First-principles data

- tetragonal ordered Na0.5Li1.5S (P-4m2): DD-r²SCANH theoretical E_g^dir 5.498 eV
- rhombohedral KRhS2 (R-3m): MS2 theoretical E_g^dir 0.689 eV
- MgSiAsP (I212121): HSE06 theoretical E_g^dir 1.913 eV
- triclinic Ag2ScGaSSe3 (P1): r²SCANh theoretical E_g^dir 2.655 eV
- rutile-type ZrO2, under an applied pressure of 2 GPa: HSEsol theoretical E_g^dir 5.272 eV [measured: ZrO2 (monoclinic, P21/c) at ambient pressure: smallest direct gap 5.3 eV (electron energy loss spectroscopy)]
- Hf2SnSSe5 (Cm), +1% uniaxial strain along [010]: r²SCAN+rVV10 theoretical E_g^dir 0.694 eV
- monoclinic RbCdIrBr4Cl2 (C2), +1.2% biaxial strain parallel to (100): HSE06 theoretical E_g^dir 3.368 eV
- rhombohedral Ga7NAs6 (R3): HISS theoretical E_g^dir 1.515 eV
- monoclinic Li3TaO4 (C2/m), +1% biaxial strain parallel to (001): HSE06 theoretical E_g^dir 3.981 eV [measured: unstrained Li3TaO4 (alloy, Fm-3m): smallest direct gap 4.95 eV (diffuse reflectance)]
- hexagonal LiTaO2 (P63/mmc): sX-LDA theoretical E_g^dir 2.356 eV
- monoclinic Sr2SnO2SeS (Cm), +1% equibiaxial strain in (100), other strain components zero: r²SCAN theoretical E_g^dir 2.556 eV
- BiInSb2S6 (Cm), at 2 GPa: RS-DDH+SOC theoretical E_g^dir 1.088 eV
- monoclinic Cd4Hg2Se2TeS3 (C2), under an applied pressure of 6 GPa: HSE06 theoretical E_g^dir 1.277 eV
- orthorhombic Y2OS2 (Cmc21): HISS theoretical E_g^dir 4.029 eV
- tetragonal MgScNO (P4/mmm): HSE06 theoretical E_g^dir 1.999 eV
- tetragonal ScGa5N6 (P-4m2), in the unit cell of ScAl5N6: r²SCAN theoretical E_g^dir 2.752 eV